Calculated properties

At the r²SCAN+rVV10 level, the point defect Sb_Ge (4-fold site) in GeS (space group Amm2) (substitution level 1/12) shows an a-axis length of 3.626 Å, a lattice parameter b of 8.794 Å, a c-axis length of 8.037 Å, a ⟨d⟩ from the doped site to its 4 NNs of 2.620 Å and a relative change in mean atomic volume of 0.015 %. According to HSE06, the point defect B_Al (site 1 of 2) in In2Ga2Al3Sb7 (space group Imm2) (substitution level 1/6) has a calculated largest spacing between adjacent energy levels near the Fermi level of 0.912 eV and a calculated E_LUMO − E_HOMO of 0.912 eV. At the PBEsol level, Li2BaAs2 (space group I4/mmm) shows a mean atomic volume of 21.6 A^3/atom. According to rev-vdW-DF2, Ta2Mo4BC3 (space group Amm2) (remark: doubtful: it includes the strain energy of another functional's geometry) has a ΔH_mix relative to TaMo2B2 (P4/mbm) and TaMo2C2 (P4/mbm) of 23.74 meV per atom. According to r²SCAN+D3(BJ), a 2D sheet of CuGeO3 (space group C2/m) (1L) (remark: not the ground state) has a ΔE_f of -1.29 eV/atom. At the HSE12s level, a sheet of PdSnS4 (space group P2/m) (1 layer) (remark: doubtful: this k-mesh is coarse for a metal) shows an electron affinity χ of 5.32 eV. According to PBEsol, NaCl-type CdS has a v_L (polycrystal) of 4.712 km s⁻¹, a transverse elastic wave velocity in the polycrystal of 2.510 km s⁻¹ and a Debye temperature from elastic wave velocities of 309.4 K. Measurements on CdS (hexagonal, point group 6mm, P63mc) find a longitudinal speed of sound of 4500 m/s (single crystal, extensional mode). Measurements on CdS (wurtzite, P63mc) find a transverse speed of sound of 1.84 km/s and a Debye temperature of 219 K (0 K). According to HSE06, FeAg2ZnO4 (space group P2/m) has a D(E) averaged from about 0.4 eV below to about 0.4 eV above E_F of 0.092 states/eV per atom, a spin polarization near the Fermi level of 49.07 % and a largest local magnetic moment (spin contribution) of 3.559 μB. According to r2SCAN, NiAl2O4 spinel (remark: doubtful: the run may have ended in a false, metastable or unconverged electronic or spin state) has a D(E) averaged from about 0.4 eV below to about 0.4 eV above E_F of 0.430 states/eV per atom and a spin polarization near the Fermi level of -100 %. According to r²SCAN+D3(BJ), PtTe (space group R-3m) has an a-axis length of 3.954 Å and a c-axis length of 20.22 Å. As measured, it has a = 3.961, c = 19.815 Å (ZrCl-type rhombohedral, 200 K, hexagonal setting, single crystal x-ray diffraction). According to PBEsol, HfNbInC (space group P-3m1) has an elastic tensor component C33 of 272.9 GPa, an elastic tensor component C44 of 102.7 GPa, a ν_VRH of 0.224, a v_L (polycrystal) of 5.412 km s⁻¹, a transverse elastic wave velocity in the polycrystal of 3.228 km s⁻¹ and a Debye temperature from elastic wave velocities of 419.5 K. According to PBEsol, LaSmN2 (space group P4/mmm) has a mass per unit volume of 7.814 g/cm³, a mean nearest-neighbour distance of 2.561 Å, an average distance between Sm and its 6 nearest neighbours of 2.564 Å and an average distance between La and its 6 nearest neighbours of 2.564 Å. At the HSE06 level, a neutral Bi vacancy in In5Bi2Te (space group Fmm2) (32-atom cell, from the pure elements) (remark: doubtful: it includes the strain energy of another functional's geometry) shows a formation energy E_f of 0.66 eV. According to PBEsol, the neutral point defect V_Ge (next to 3 Pd) in La2PdCuGe2 (space group P-6m2) (24-atom host supercell) (remark: doubtful: the cell's symmetry or starting geometry may have kept it from a lower structure) has a D(E) averaged from about 0.4 eV below to about 0.4 eV above E_F of 0.579 states/eV per atom. According to PBEsol, In substituting for Pb (site 2 of 3) in Pb4Se3Te (space group Imm2) (1 in 16) has an a-axis length of 6.162 Å, a lattice parameter b of 12.36 Å, a c-axis length of 6.195 Å, a ⟨d⟩ from the doped site to its 6 NNs of 3.023 Å and a relative change in mean atomic volume of -0.839 %. At the GAM level, the neutral point defect V_Ca in CaLaAl2Si2 (space group P-3m1) (24-atom supercell, referenced to the pure elements) (remark: doubtful: it relaxed to a cell whose proportions differ from the given one's by over 8%) shows a formation energy E_f of 2.70 eV. According to HISS, the Sc2ZrZn (110) surface (space group P4/mmm) (9.0 Å thick) has a D(E) averaged from about 0.2 eV below to about 0.2 eV above E_F of 0.447 states/eV per atom. According to LDA, a 2D sheet of HfV2SnS8 (space group Pm) (number of layers: 2) has an E_vac − E_F of 6.12 eV. According to HSE06, the point defect Ge_Hg in cinnabar-type HgSe (space group P3221) (substitution level 1/12) (remark: doubtful: it includes the strain energy of another functional's geometry) has a ΔE_sub of 0.72 eV. At the HSE06 level, SrFe2OSe2 (space group Pmmn) (remark: not the ground state) shows a largest local magnetic moment (spin contribution) of 3.425 μB. In experiments on it, the ordered moment is 3.46 μB (for Fe, 10 K, neutron powder diffraction). According to r2SCAN, the (110) surface of TaW5Mo4 (space group P4/mmm) (6.7 Å film) has a mean nearest-neighbour distance of 2.674 Å, a film thickness measured between the outermost atomic centers of 4.583 Å and a smallest interatomic separation of 2.644 Å. According to PBEsol, Ni2CuAuTe8 (space group C2/m) has a D(E) averaged from about 0.4 eV below to about 0.4 eV above E_F of 0.566 states/eV per atom and a ΔH_mix relative to NiAuTe4 (P2/m) and NiCuTe4 (P2/m) of 1.519 meV per atom. According to HSE06, La3Pd2Si2N3 (space group I4/mmm) has a D(E) averaged from about 0.2 eV below to about 0.2 eV above E_F of 0.311 states/eV per atom. At the PBEsol level, a (0001) film of Ca2Mg4Zn (about 15 Å thick (on the ordered crystal's own axes), with Ag for the outermost Mg) shows an E_vac − E_F of 3.94 eV. At the PET-OMat-S (machine-learned potential) level, the Mg2Rh3In (110) surface (space group P4/mmm) (4.4 Å thick) shows a surface formation energy of 1.35 J m-2. According to PBEsol, a (001) slab of Pb2O3 (~9 Å thick, outermost Pb replaced by Sn) has a calculated lowest direct bandgap of 0.735 eV. According to PBEsol, the neutral point defect Pd_Mg in MgTi2Pd4Zn (space group R-3m) (32-atom supercell, referenced to the pure elements) has a formation energy E_f of 0.27 eV. According to HSE06, Co2NiAl3 (space group P3m1) has a D(E) averaged from about 0.2 eV below to about 0.2 eV above E_F of 0.234 states/eV per atom, a spin polarization near the Fermi level of 37.58 % and a largest local magnetic moment (spin contribution) of 1.892 μB. At the GAM level, CrTiSiN (space group R3m) shows a calculated E_g of 0.00 eV. According to HSE06, the point defect Al_In in Sr3Ag9In2 (space group C2/m) (substitution level 1/4) (remark: doubtful: it includes the strain energy of another functional's geometry) has a ΔE_sub of 0.38 eV. At the sX-LDA level, a 2D sheet of TeS2 (space group C2) (number of layers: 2) shows a calculated E_g of 2.10 eV. According to r2SCAN, Tl2Pb2Se3 (space group C2/m) has a mean atomic volume of 31.8 A^3/atom.